DFT results

Calculations on Zr6Si2Al (space group P-62m) with r2SCAN-L yield a volume of 20.3 Å³/atom.

With HISS, we obtain for CaMn2As2 (space group P-3m1) (remark: not the ground state) a volume of 23.1 Å³/atom.

With rVV10, we obtain for AcHgO6I (space group P312) (+3% biaxial strain in the (10-10) plane) a volume of 16.7 Å³/atom.

Calculations on AuNiSn4 (space group P4/mmm) with TM yield a volume of 22.0 Å³/atom.

With LDA, we obtain for Sr3YO (space group Pm-3m) a volume of 28.6 Å³/atom.

Calculations on MgZrRu4 (space group F-43m) with MACE-MPA-0 (machine-learned potential) yield a volume of 16.2 Å³/atom.

Calculations on W3MoS2Se6 (space group P3m1) with HSE06+D3(BJ) yield a volume of 18.3 Å³/atom.

Calculations on MgPbP2O8 (space group C2/m) with r2SCAN yield a volume of 11.9 Å³/atom.

Calculations on tungstic oxide (space group P-421m) (-1.5% biaxial strain in the (100) plane) with PBEsol yield a volume of 13.7 Å³/atom. When unstrained WO3 (P21/c) is measured, the volume is 13.22 Å³/atom (diffraction).

With HSE06, we obtain for dihafnium nitride (space group Pnnm) a volume of 15.4 Å³/atom.

Calculations on ordered Sc0.5Al0.5N (space group P4/nmm) with PET-OMAD-S (machine-learned potential) yield a volume of 9.9 Å³/atom.

Calculations on hafnium disulphide (space group R-3m) (-1% uniaxial strain along [0001]) with HSE06+D3 yield a volume of 23.0 Å³/atom.